Computed values

## chloromagnesite (magnesium chloride), biaxially strained by +2.4% in the (0001) plane
PBE+D2 results
volume: 24 Å³/atom
observed: unstrained MgCl2 (R-3m): volume = 21.88 Å³/atom (diffraction)

## elpasolite Rb₂KVF₆
GGA-PBEsol results
lattice constant a: 8.846 Å
density: 3.598 g/cm³
mean distance to the nearest neighbour: 2.235 Å
observed: a = 8.855 Å (elpasolite, powder diffraction), density = 3.59 g/cm³ (elpasolite, powder)

## TiNiSi4 (space group Amm2), at 8 GPa
GGA-PBE results
lattice constant a: 3.569 Å
lattice constant b: 3.498 Å
lattice constant c: 12.23 Å
density: 4.762 g/cm³
mean distance to the nearest neighbour: 2.446 Å
shortest distance from Ni to its first shell of neighbours: 2.434 Å

## HfZrGe₂O₈ (space group I-4, #82), biaxially strained by -0.8% in the (001) plane
revTPSS results
remark: doubtful
hole mass (harmonic mean over directions): 1.401 m_e

## intermetallic Fe₇Pt₈Ni (space group Cmmm, #65), external pressure of 16 GPa
LDA (VWN) results
density of states within about 0.4 eV of the Fermi level: 0.995 states/eV per atom
spin polarisation near the Fermi level: -16.95 %
largest spin moment on one atom: 2.741 μB

## Na₂PtCl₆ (sodium platinum chloride) (space group Fm-3m, #225)
GW (G₀W₀@PBE) results
theoretical band gap: 3.8 eV

## Hg₅SeTe₄ (space group Cm, #8), biaxially strained by +0.5% in the (001) plane
RPBE results
energy relative to the unstrained cell: 0.255 meV/atom
mean in-plane stress, positive in tension: 0.231 GPa

## Ca₄In₂Mn₂O₁₁ (calcium indium manganese oxide) (space group P4/mmm, #123)
GGA-PBE results
remark: not the ground state
theoretical band gap: 0.0 eV

## intermetallic Ag₂CuSn (space group Pm, #6)
GGA-PBE results
shortest distance from Ag to its first shell of neighbours: 2.786 Å
longest distance from Ag to its first shell of neighbours: 3.286 Å

## intermetallic BiSn (space group Fm-3m, #225), uniaxial [110] strain of +2%
GGA-PBE results
energy relative to the unstrained cell: 0.903 meV/atom
uniaxial stress, positive in tension: 0.510 GPa

## ReSTe (space group R3m, #160)
PBE+D3(BJ) results
volume: 20 Å³/atom
observed: ReSTe (F-43m): volume = 21.11 Å³/atom (296 K, diffraction)

## Ni₄GeSi₃ (space group R3, #146), biaxially strained by +2.4% in the (0001) plane, cell otherwise fixed
TPSS results
density of states within about 0.2 eV of the Fermi level: 0.371 states/eV per atom

## gallium telluride (GaTe), sheet, in-plane strain: +2.4%, biaxial
MACE-MPA-0 (machine-learned potential) results
lowest optical phonon at the zone centre (negative if imaginary): 43.96 cm⁻¹

## Cd₂BiAsS₆ (space group P-31c, #163)
PET-MAD-S 1.6 (machine-learned potential) results
formation energy: -0.3 eV/atom

## wurtzite zinc oxide (space group P6₃mc, #186), biaxially strained by +1.5% in the (0001) plane
Tersoff (force field) results
lowest optical phonon at the zone centre (negative if imaginary): 159.9 cm⁻¹

## intermetallic MnFePtCo (space group Pmmm, #47)
rSCAN results
density of states within about 0.4 eV of the Fermi level: 0.701 states/eV per atom
largest spin moment on one atom: 3.601 μB